Q: What does revTPSS give for niobium gallium carbide MAX phase?
A: The calculated band gap E_g is 0.00 eV.

Q: What does HSE06 give for Ru6Cd5P (Immm) (with the lattice vectors of Ru6In5P)?
A: The calculated band gap E_g is 0.00 eV.

Task: estimate the r2SCAN result for molybdenum phosphide (MoP) (P-6m2) ([11-20]–[0001] shear strain: +3.6%).
Answer: calculated band gap E_g 0.00 eV
In the lab, unstrained MoP (P-6m2) shows a band gap of 0 eV (a metal, no gap).

Task: estimate the HSE06 result for ScAg3As2O8 (C2/m) (+2.4% biaxial strain in the (100) plane).
Answer: calculated band gap E_g 2.69 eV

Q: What does HSE06 give for CsRbAg6Te4 (C2/m) (uniaxially strained by +0.8% along [001])?
A: The calculated band gap E_g is 2.72 eV.

Task: estimate the HSE06 result for MoWO6 (P4mm).
Answer: calculated band gap E_g 1.22 eV

Task: estimate the HSE06 result for BaNa2GeSSe3 (Cmc21).
Answer: calculated band gap E_g 2.83 eV

Q: What does LDA give for Hf4RhCu (Cmmm)?
A: The calculated band gap E_g is 0.00 eV.

Task: estimate the HSE06 result for Ba2AlBiO6 (I4/mmm) (with the lattice vectors of Sr2AlBiO6) (remark: doubtful: two programs disagree under PBEsol).
Answer: calculated band gap E_g 2.02 eV

Task: estimate the PBEsol result for Co3Pd4Ni (Pmm2) (uniaxially strained by -1% along [010]).
Answer: calculated band gap E_g 0.00 eV

Q: What does PBEsol+D3(BJ) give for In4TeS3 (Pm)?
A: The calculated band gap E_g is 1.00 eV.

Task: estimate the r2SCAN result for SnSi2 (Pmna) (uniaxially strained by +3% along [010]).
Answer: calculated band gap E_g 0.00 eV

Task: estimate the r2SCAN result for LaPtNiIn2 (P4/nmm).
Answer: calculated band gap E_g 0.00 eV

Task: estimate the GW (G₀W₀@r²SCAN) result for Cu2InGaSe4 (I-4).
Answer: calculated band gap E_g 1.99 eV

Task: estimate the HSE06 result for Cu3Se2 (R32) (+3.6% biaxial strain in the (0001) plane).
Answer: calculated band gap E_g 0.00 eV

Task: estimate the HSE06 result for Ga2Sb4N3P3 (P3m1) (with the lattice vectors of Ga2Al4N3P3).
Answer: calculated band gap E_g 0.00 eV